Calculated properties

According to RPBE, aluminum niobate in P-4m2, #115 has a theoretical minimum direct energy gap of 2.169 eV.
At the r2SCAN+rVV10 level, Rb2NaAgTi2O6 in C2 (+6.75% shear strain between [001] and [010]) shows a theoretical minimum direct energy gap of 2.833 eV.
At the DFT (PBE) level, Ba2ScNbO6 in Pmm2, #25 shows a theoretical minimum direct energy gap of 1.446 eV.
As measured, LaOI (P4/nmm) has an optical gap of 4.82 eV (powder, diffuse reflectance edge). According to HSE06@PBE, PbFCl-type lanthanum oxyiodide in P4/nmm, #129 has a theoretical minimum direct energy gap of 5.406 eV.
At the DFT (PBE) level, Y6ScInN8 in P2/m, #10 (-0.5% biaxial strain in the (001) plane) shows a theoretical minimum direct energy gap of 0.536 eV.
As measured, Ba2YTaO6 (Fm-3m) has a band gap of 4.6 eV (powder, diffuse reflectance). At the DFT (PBE) level, barium yttrium tantalate in Fm-3m, #225 shows a theoretical minimum direct energy gap of 3.426 eV.
At the hybrid DFT (HSE06) level, Pb2ZrTiO6 in Amm2 shows a theoretical minimum direct energy gap of 3.928 eV.
According to HSE06@PBE, α-Zr2N2S (-2.4% biaxial strain in the (11-20) plane) has a theoretical minimum direct energy gap of 2.773 eV.
At the DFT-LDA level, AlBNP in P-6m2 (+1% uniaxial strain along [11-20]) (remark: doubtful: the gap is so narrow that the bands may be crossed or inverted) shows a theoretical minimum direct energy gap of 0.419 eV.
At the DFT (PBE) level, Fe4GeSi3 in R3 (remark: doubtful: the gap is so narrow that the bands may be crossed or inverted) shows a theoretical minimum direct energy gap of 0.157 eV.
At the GW (G0W0 from PBE) level, NaNbSe2 in P63/mmc shows a theoretical minimum direct energy gap of 1.523 eV.
At the SCAN level, Ca2ZrHfO6 in P4mm, #99 shows a theoretical minimum direct energy gap of 4.391 eV.